DFT results

Compound; Space group; Case; Functional; Remark; Result; experimental value
BeSeTeZn; R3m, rhombohedral; +4.5% [1-100] uniaxial strain, lateral dimensions fixed; PBEsol; -; calculated direct band gap 1.116 eV; -
Ge4LuTi; Amm2, orthorhombic; -; r2SCAN; -; atomic volume 18 Å^3/atom; -
CdS2Se2Zn3; Cmm2, orthorhombic; -; PBEsol+U+SOC; -; calculated electronic band gap 1.4 eV; -
Ca3CdO4; Pmmm, orthorhombic; (001) in-plane biaxial strain of -1.5%, no out-of-plane cell relaxation; r2SCAN; -; "energy difference ΔE with respect to the unstrained lattice 5.872 meV atom⁻¹; average in-plane stress (tensile positive) -4.795 GPa"; -
Al2GeIr2; P-3m1, trigonal; -; BEEF-vdW; -; atomic volume 16 Å^3/atom; -
Ag2S4SiSr; I222, orthorhombic; -; r2SCAN; -; frequency of the lowest Γ-point optical mode (negative values denote imaginary frequencies) 45.98 cm-1; -
AlB2-type B2Zr; -; +0.5% isotropic strain within the (10-10) plane; HSE06; -; calculated electronic band gap 0.0 eV; -
MoNiTi2; P4/mmm, tetragonal; -; r2SCAN; -; bulk modulus 171 GPa; -
CN5Zr6; R32, rhombohedral; -; r2SCAN; -; density of states N(E) averaged over approximately EF ± 0.4 eV 0.566 states/eV per atom; -
Nb; Fddd, orthorhombic; +0.75% isotropic strain within the (010) plane; PBEsol; -; "a-axis lattice constant 2.753 Å; b lattice parameter 5.287 Å; unit cell dimension c 9.855 Å; calculated density 8.602 g/cm^3; average distance from each atom to its closest neighbor 2.753 Å; min. Nb–1NN distance 2.753 Å"; unstrained Nb (bc cubic, Im-3m): density = 8.57 g/cm³ (293 K)
HfNbSn; Fmm2, orthorhombic; -; MACE-MPA-0 (machine-learned potential); -; atomic volume 20 Å^3/atom; -
LuO6Sc3; P3m1, trigonal; -; PBEsol; without LO-TO splitting; highest Γ-point phonon frequency 598 cm-1; -
HfTiZnIn; P4mm; -; MS-B86bl; -; atomic volume 18 Å^3/atom; -
BaCl6Ir; R-3m, rhombohedral; -; SevenNet-0 (machine-learned potential); -; ΔEf -1.4 eV atom⁻¹; -
Cu2MgSc; P6_3/mmc, hexagonal; -; PBEsol; -; atomic volume 16 Å^3/atom; -
ZnTe; P6422; -; HSE06; doubtful: it includes the strain energy of another functional's geometry; ΔEf -0.4 eV atom⁻¹; ZnTe (F-43m): formation enthalpy = -120 kJ/mol (298 K, thermochemical tables)
AsGa2Sb5Sn2Zn2; C2, monoclinic; -; PBEsol; -; atomic volume 29 Å^3/atom; -
ordered Zn0.8Cd0.2S; I-4m2, tetragonal; -; PBEsol0; -; calculated direct band gap 3.517 eV; Zn0.8Cd0.2S (alloy, F-43m): band gap = 3.25 eV (film, 190 nm, optical absorption)
Sr2MnO2Cl2; I4/mmm; +1.6% uniaxial strain along [001]; r2SCAN; -; ⟨ε⊥⟩ -0.223 %; -
Cs2Se4TaTl; I-42m, tetragonal; -; r2SCAN; -; static relative permittivity 10; -
Ca2CdO6Te; R3, rhombohedral; -; HSE06; -; calculated direct band gap 3.829 eV; Ca2CdO6Te (P21/c): band gap = 3.9 eV (powder, diffuse reflectance)
AlO6Sr2Ta; I4/m, tetragonal; -; PBEsol; without LO-TO splitting; highest Γ-point phonon frequency 856 cm-1; -
AgF6Fr2Ga; Fm-3m, cubic; -; r2SCAN+D3(BJ)-ATM; -; "frequency of the lowest Γ-point optical mode (negative values denote imaginary frequencies) 63.07 cm-1; one-third of the trace of the high-frequency dielectric tensor 2.655; orientationally averaged refractive index in the long-wavelength limit 1.630; birefringence (ne − no) 0.000"; -
LiS8; P-1, triclinic; 1.5 GPa; rVV10; without LO-TO splitting; highest Γ-point phonon frequency 672 cm-1; -
Ca2MgSe3Te3Y3; Cm, monoclinic; -; PBEsol; -; calculated electronic band gap 0.0 eV; -
BeKSb; P6_3/mmc, hexagonal; -; TASK; -; calculated direct band gap 2.718 eV; -
BiCaMg; I4/mmm, tetragonal; -; r2SCAN; -; density of states N(E) averaged over approximately EF ± 0.2 eV 0.196 states/eV per atom; -
Cd3HgMg2Se6; P3m1, trigonal; -; PET-OMat-S (machine-learned potential); -; atomic volume 29 Å^3/atom; -
Al2Mg2S3Te2; P-3m1, trigonal; -; MACE-MPA-0+D3(BJ) (machine-learned potential); -; "modulus of rigidity (Hill average) 18.99 GPa; Young's modulus (Voigt–Reuss–Hill average) 49.16 GPa; elastic modulus C11 87.56 GPa; elastic modulus C12 34.36 GPa; elastic modulus C13 15.03 GPa; elastic modulus C33 63.97 GPa"; -
Al4N3P; P-43m, cubic; 8 GPa; PET-OMat-S (machine-learned potential); -; "κl,avg (300 K) 64.84 W/(m K); κl,avg (300 K, no isotope scattering) 64.86 W/(m K)"; -
Ba2CaO3; C2/c; -; PBEsol; -; static relative permittivity 24; -
MgO2Sr; I4_1/amd, tetragonal; -; PBEsol; -; ΔEf -2.6 eV atom⁻¹; -